At the Boltzmann equation in PET-OMat, on a structure that the potential relaxed and DFT didn't level, trigonal BaMnTeO6 [P312] (temperature: 300) (remark: without scattering by spins) shows a mean lattice thermal conductivity κ_L at room temperature (BTE, machine learning potential) of 5.59 W/m-K, a largest eigenvalue of the κ_l tensor at room temperature (MLIP + BTE) of 6.58 W/m-K, a smallest eigenvalue of κ_lat (ML potential, phonon BTE, T = 300 K) of 3.62 W/m-K, an anisotropy factor κ_lat(max)/κ_lat(min) at room temperature from the BTE with MLIP force constants of 1.82, a mean lattice contribution to the thermal conductivity at room temperature with all elements monoisotopic (Boltzmann equation, machine-learnt potential) of 5.65 W/m-K and an a-axis lattice thermal conductivity at room temperature (BTE, machine-learned potential) of 6.58 W/m-K. At the HSE06 level, rhombohedral perovskite PrAlO3 (remark: 4f levels left out) shows a calculated E_g^dir of 5.51 eV. According to Ziman's formula (on r2SCAN's electron-phonon coupling, with PBEsol's spin-orbit correction), cubic TaMo7 [Im-3m] (spin-orbit: if heavy) has a temperature coefficient of the phonon-limited resistivity at room temperature (r2SCAN, with any spin-orbit correction) of 0.382 % per K. According to vdW-DF3-opt2, orthorhombic Hf3B4 [Immm] has a V/N of 12 Å³/atom. According to HSE06, GaAl2N3 [Cmc21] has a calculated E_g^dir of 4.80 eV, a bandgap calculated with spin–orbit coupling (SOC) of 4.79 eV, a density ρ of 4.29 g/cc and an energy relative to competing phases of 2 meV per atom. In the lab, GaAl2N3 (alloy, P63mc) shows a band gap of 4.87 eV (film, optical transmittance and reflectance). At the Meep, on r2SCAN level, orthorhombic La4Ni2InB6 [Cmmm] shows an extinction ratio of the wire grid at 248 nm of 23.9 dB and a wire-grid polarizer transmittance at 248 nm of 45 %. At the r²SCAN level, CaMnSi [P4/nmm] shows a site magnetic moment (max.) of 3.75 μB, a saturation magnetic polarisation J_s of 0.00 T and an energy of the lowest non-ferromagnetic order relative to the ferromagnetic state of -297 meV per magnetic atom. Experiment gives CaMnSi (P4/nmm) an ordered moment of 3.27 μB (powder, for Mn, neutron diffraction). According to r²SCAN, a (21-30) slab of Ni3Sn-type La3Al has an electron work function of 2.6 eV. According to r2SCAN0, orthorhombic CaB2O4 [Pbcn] has a static dielectric constant κ of 7. According to r2SCAN0, M'-type DyTaO4 has a density ρ of 9.36 g/cc and an energy relative to competing phases of -72 meV per atom. At the r2SCAN+rVV10 with independent particles and HSE06's gap, where absorption reaches 1 per μm level, tetragonal CaMg2H6 [P4/mmm] shows an absorption onset (α = 1 μm⁻¹) of 3.51 eV. According to perturbation theory (r2SCAN), wurtzite-stannite Cu2ZnGeS4 [Pmn21] (temperature: 600, bands: hse06, carriers: holes, doping: 19) has an ε_∞ (AMSET input) of 7.7. At the r²SCAN level, a (111) slab of orthorhombic Mn3Al2B2 [Cmmm] shows a surface energy γ of 1.8 J/m^2. According to r²SCAN, tetragonal Ti2GaSb3 [P-4m2] has a V/N of 20 Å³/atom. According to r²SCAN, trigonal HgSb2 [P-3m1] has an ω_log (r2SCAN) of 6.2 meV, a defect-free London length λ_L with the r2SCAN functional of 52 nm, a clean-limit coherence length (r2SCAN) of 316 nm, a Fermi-surface variation of the superconducting energy gap Δ calculated with r2SCAN of 30 % and an electron–phonon coupling constant times mean square phonon energy in r2SCAN of 57 meV². At the Boltzmann equation in the hybrid HSE06 level, trigonal Cr2UO6 [P-31m] shows a coherence fraction κ_C/κ_L at room temperature (HSE06, BTE) of 1.00 % and a mean phonon Γ/ω (HSE06, 300 K) of 0.8 %.